Computed values

Calculations on BiFeO3 [R3c] with DFT (LDA) (remark: not the ground state) yield a net magnetic moment of 0.69 μB/atom. In experiments on BiFeO3 (perovskite), the saturation moment per atom is 0.01 μB (in a saturating field, 5 K, weak ferromagnetism of canted antiferromagnet, epitaxial film, SQUID magnetometry). With PET-MAD-S 1.6 (machine-learned potential), we obtain for HfMgZn₄ [#216] (superlattice period 1 + 1) a formation energy of -0.14 eV/atom. With DFT-r2SCAN, we obtain for CdHgZn2S2Se2 [P3m1] (3 + 3 superlattice) a density of 5.708 g/cm³, a mean distance to the nearest neighbour of 2.419 Å, a lattice constant a of 4.080 Å, a lattice constant c of 40.31 Å, a mean distance from Hg to its 4 nearest neighbours of 2.577 Å and a mean distance from Cd to its 4 nearest neighbours of 2.560 Å. Calculations on FeCoPtNi [#160] with DFT-PBEsol yield a net magnetic moment of 1.33 μB/atom. In the lab, Fe0.25Co0.25Ni0.25Pt0.25 (alloy, Fm-3m) shows a saturation moment per atom of 1.464 μB (magnetization isotherm at 50 K). Calculations on Li₄Ag₂BiSb [#115] (superlattice period 3 + 3) with DFT-r2SCAN yield a volume of 18.7 Å³/atom. Calculations on ScN [#225] with DFT-PBEsol yield a density of states within about 0.4 eV of the Fermi level of 0.042 states/eV per atom. Calculations on an isolated sheet of BiSbTe₃ (bilayer, 180° twist, Te above subsurface Te) with DFT (LDA) yield a calculated smallest direct gap of 0.519 eV. With DFT-PBEsol, we obtain for MAX-phase V₂GaN a calculated band gap of 0.00 eV. With HSE06@PBE, we obtain for an isolated sheet of Bi₂S₃ (bilayer, parallel stacking, S over Bi) a calculated smallest direct gap of 1.364 eV. Calculations on MgZnCd2Te4 [Pmm2] (2 + 2 superlattice) with DFT-PBEsol yield a volume of 32.3 Å³/atom. With revPBE, we obtain for NiPd [#129] (superlattice period 2 + 2) a net magnetic moment of 0.47 μB/atom. Calculations on PdPtNi2Zn4 [Pmmm] (1 + 1 superlattice) with DFT-PBE yield a density of 10.58 g/cm³, a mean distance to the nearest neighbour of 2.585 Å, a lattice constant a of 2.824 Å, a lattice constant b of 3.369 Å, a lattice constant c of 11.22 Å and a mean distance from Pd to its 12 nearest neighbours of 2.709 Å.